Within rigid-ion Morse (force field), trigonal Sr₂BaO₃ (P3̄m1) is found to have an elastic constant C44 of 52.96 GPa, a Poisson's ratio (Hill average) of 0.274, a longitudinal speed of sound in a polycrystal of 4.633 km/s, a transverse speed of sound in a polycrystal of 2.584 km/s and an elastic Debye temperature of 325.7 K.
orthorhombic MoTaN₂ (Pmm2) (fixed TaNbN₂ cell) was studied in PBE, where its density of states within about 0.2 eV of the Fermi level equals 0.417 states/eV per atom, its mean Fermi velocity equals 4.131 10⁵ m/s, its Drude plasma energy (mean over directions) equals 4.457 eV and its resistivity times mean free path, ρλ (mean over directions) equals 11.73 10⁻¹⁶ Ω m².
Within rVV10, trigonal Ge₂V₂Te₅ (P3̄m1) is found to have a volume of 27.2 Å³/atom.
Within HSEsol, trigonal PbSi₇C₈ (P3m1) (uniaxial [0001] strain of +1.5%) is found to have a calculated smallest direct gap of 1.516 eV.
Within PBEsol, rock salt CaSe (Fm3̄m) is found to have a density of 3.894 g/cm³, a mean distance to the nearest neighbour of 2.939 Å, a lattice constant a of 5.878 Å and a mean distance from the Ca site to its 6 nearest neighbours of 2.939 Å. Measurements on CaSe (Fm-3m) find a density of 3.82 g/cm³ and a = 5.91 Å (rocksalt).
Within PET-MAD-S 1.6 (machine-learned potential), rhombohedral KCsClI (R3m) (under +2.25% shear between [11̄00] and [0001]) is found to have an energy relative to the unstrained cell of 0.750 meV/atom and a shear stress of 0.253 GPa.
Within r2SCAN, rhombohedral FeBiO₃ (uniaxial [0001] strain of +1.6%) (remark: not the ground state) is found to have a largest spin moment on one atom of 3.927 μB. In the lab, unstrained FeBiO3 (R3c) shows an ordered moment of 3.8 μB (for Fe, approximate).
rhombohedral Zr₃Si₃N₈ (R3̄m) was studied in PBE, where its density equals 5.030 g/cm³, its mean distance to the nearest neighbour equals 1.986 Å, its lattice constant a equals 5.927 Å, its lattice constant c equals 15.30 Å and its mean distance from the Zr site to its first shell of neighbours equals 2.114 Å.
trigonal HfSSe (P3m1) (at a pressure of 0.5 GPa) was studied in PBE0, where its calculated smallest direct gap equals 3.132 eV.
Within PBE, orthorhombic Sn₂MgO₅ (Cmcm) is found to have a density of 5.251 g/cm³, a mean distance to the nearest neighbour of 2.041 Å, a lattice constant a of 3.994 Å, a lattice constant b of 10.48 Å, a lattice constant c of 10.33 Å and a mean distance from the Sn site to its 6 nearest neighbours of 2.108 Å.
Within HSE06@PBE, a sheet of BiSb3Se3Te3 (+1% uniaxial strain in its plane, at right angles to a shortest lattice vector) is found to have a calculated smallest direct gap of 1.482 eV.
Within WC, H2PbFe2As2O10 (C2/m) (-3% biaxial strain in the (100) plane) is found to have a density of states within about 0.4 eV of the Fermi level of 0.300 states/eV per atom, a spin polarisation near the Fermi level of -22.83 % and a largest spin moment on one atom of 3.589 μB.
Within LDA, monoclinic SnSi₅ (C2/m) (biaxially strained by +3% in the (100) plane) is found to have a mean in-plane stress, positive in tension of 5.040 GPa.
orthorhombic HgCuLiI₄ (P222) was studied in MACE-MPA-0 (machine-learned potential), where its formation energy equals -0.67 eV/atom.
Within SevenNet-0 (machine-learned potential), Lu2HfSiO7 (Cm) is found to have a bulk modulus of 120 GPa.
Within r2SCAN+rVV10, GaAlPSb (P3m1) is found to have a volume of 24.5 Å³/atom.
trigonal PbSi₄C₃Ge₂ (P3m1) was studied in MACE-MPA-0 (machine-learned potential), where its volume equals 15.6 Å³/atom.
orthorhombic Sn₈AuNi (C222) (uniaxial [010] strain of -2.25%) was studied in PBE, where its density of states within about 0.2 eV of the Fermi level equals 0.367 states/eV per atom.
monoclinic SnHfP₂Cl₂ (Pm) was studied in PBEsol, where its calculated band gap equals 0.00 eV.
Within BLYP, Pd6Ge2Si (P-6) (+1.5% biaxial strain in the (0001) plane, other dimensions held) is found to have a density of states within about 0.2 eV of the Fermi level of 0.225 states/eV per atom.
Within PBEsol, tetragonal RuNi (P4/mmm) is found to have an elastic constant C33 of 373.5 GPa, an elastic constant C44 of 197.5 GPa, a Poisson's ratio (Hill average) of 0.299, a longitudinal speed of sound in a polycrystal of 6.466 km/s, a transverse speed of sound in a polycrystal of 3.464 km/s and an elastic Debye temperature of 504.2 K.
2H-SiC (P6₃mc) (biaxially strained by +1.5% in the (0001) plane) was studied in LAK, where its volume equals 10.7 Å³/atom. When unstrained SiC (P63mc) is measured, the volume is 10.34 Å³/atom (diffraction).
Within LDA, tetragonal AuI (P4₂/ncm) (biaxially strained by +4.5% in the (001) plane) is found to have an energy relative to the unstrained cell of 12.52 meV/atom and a mean in-plane stress, positive in tension of 1.301 GPa.
CoAu (R-3m) was studied in AM05, where its formation energy equals 0.40 eV/atom.
Within PBE+D3(BJ), monoclinic MoWS₂Se₂ (Pm) (biaxially strained by -4.5% in the (001) plane) is found to have a longest distance from W to its first shell of neighbours of 2.514 Å and a strain normal to the (001) plane of 2.507 %.
Within PET-MAD-S 1.6 (machine-learned potential), thenardite (Na₂SO₄) (uniaxial [100] strain of +2%) is found to have an energy relative to the unstrained cell of 1.090 meV/atom and a uniaxial stress, positive in tension of 1.383 GPa.
Within PBEsol, rhombohedral WTaC₂ (R3̄m) (biaxially strained by -4.5% in the (101̄0) plane) is found to have a density of states within about 0.2 eV of the Fermi level of 0.394 states/eV per atom, a mean Fermi velocity of 6.919 10⁵ m/s, an energy relative to the unstrained cell of 98.23 meV/atom and a mean in-plane stress, positive in tension of -34.49 GPa.
Within PBE, trigonal Re₂S₃Te (P3m1) (remark: doubtful: it includes the strain energy of another functional's geometry) is found to have a formation energy of -0.14 eV/atom.
bronze-phase TiO₂ (uniaxial [010] strain of +1%) was studied in GFN1-xTB (tight binding), where its energy relative to the unstrained cell equals 0.546 meV/atom and its uniaxial stress, positive in tension equals 1.640 GPa.
Within rev-vdW-DF2, HfSnS3Se (P3m1) (+2.4% uniaxial strain along [1-100]) is found to have a hole mass (harmonic mean over directions) of 0.319 m_e, an energy relative to the unstrained cell of 4.712 meV/atom and a uniaxial stress, positive in tension of 2.679 GPa.
monoclinic VTa₃Se₁₀ (Pm) was studied in LDA, where its calculated band gap equals 0.00 eV.
Within WC, Sr3Nb2TiO9 (P-3m1) is found to have a volume of 12.7 Å³/atom.